Calculated properties

CaMg<sub>2</sub>Sb<sub>2</sub> (P-3m1), ε_[1-100] = +2.4%, uniaxial | GGA-PBEsol | V/N: 28.1 Å³/atom [measured: unstrained CaMg2Sb2 (P-3m1): volume = 28.51 Å³/atom (diffraction)]
LiBi (P4/mmm) | GGA-PBEsol | V/N: 23.0 Å³/atom
rock-salt scandium nitride | TPSS | V/N: 11.5 Å³/atom [measured: volume = 11.39 Å³/atom (diffraction)]
Cd<sub>2</sub>BeSeTe<sub>2</sub> (P3m1) | GGA-PBE | V/N: 29.2 Å³/atom